Within r²SCAN, a (102) slab of tetragonal MgBeO2 (I-42d, #122) is found to have a surface energy of 1.40 J/m².
Within r²SCAN, orthorhombic GdTl2 (Cmmm, #65) is found to have a density of 11.53 g/cm³, an energy above competing phases of 4 meV/atom, a cohesive energy of 3.09 eV/atom and a states at Fermi level of 0.43 per eV per atom.
Within DD-r²SCANH with spin-orbit coupling, AgInSnS4 (Imma) is found to have a calculated band gap of 1.65 eV.
When SnS (Pnma) is measured, the formation enthalpy is -102 kJ/mol, or -0.529 eV/atom. beta-SnS (Cmcm, #63) was studied in HSE06+D3, where its formation energy equals -0.52 eV per atom.
Within HSE, PbZrO3 (R-3) is found to have a calculated least direct gap of 4.64 eV.
Within GW (G0W0@r²SCAN), rhombohedral NaTaN2 (R-3m, #166) (start: r²SCAN) is found to have a calculated band gap of 2.30 eV.
orthorhombic PrFe2GeC (Cmcm, #63) was studied in r²SCAN, where its density equals 7.22 g/cm³, its energy above competing phases equals 95 meV/atom and its states at Fermi level equals 0.29 per eV per atom.
Within G0W0 with spin-orbit coupling, Hg3BeTe4 (P-43m) is found to have a calculated band gap of 0.71 eV.
In the lab, BaCr2O4 (Pmmn) shows a volume of 13.37 Å³/atom (diffraction). monoclinic BaCr2O4 (P21/m, #11) was studied in r²SCAN+rVV10, where its volume equals 12.8 Å³ per atom.
orthorhombic Ba4FePaO8 (Cmmm, #65) was studied in r²SCAN, where its volume equals 17.0 Å³ per atom.
Within HSE, tetragonal Zn5TeSe4 (I-4m2, #119) is found to have a calculated band gap of 2.11 eV.
Within r²SCAN+U, rhombohedral Zn2FeAlTi2(PO4)6 (R3, #146) is found to have a volume of 11.8 Å³ per atom.